Calculated properties

r²SCAN+SOC predicts that Rb4Na2PAs (space group P-6m2) has an atomic volume of 34.9 A^3/atom.
vdW-DF-cx gives GaInCuAuTe4 (space group I-4, tetragonal) an atomic volume of 30.8 A^3/atom.
HISS predicts that Pb4CdS3Se2 (space group I4mm) has an atomic volume of 26.4 A^3/atom.
LDA gives Cu2O (space group Pn-3m) an atomic volume of 12.1 A^3/atom. Experiment gives Cu2O (Pn-3m) a volume of 12.97 Å³/atom (diffraction).
PBEsol gives Ti3MoCN3 (space group Pmm2) an atomic volume of 9.6 A^3/atom.
MN15 predicts that Rb2Mg2AsBi (space group P4mm, tetragonal) has an atomic volume of 32.4 A^3/atom.
rVV10 predicts that Sn3SeS5 (space group R3, rhombohedral) (-2.25% uniaxial strain along [11-20]) has an atomic volume of 24.0 A^3/atom.
HSE06+D3(BJ) gives Sn3SSe3Te2 (space group P3m1, trigonal) an atomic volume of 25.8 A^3/atom.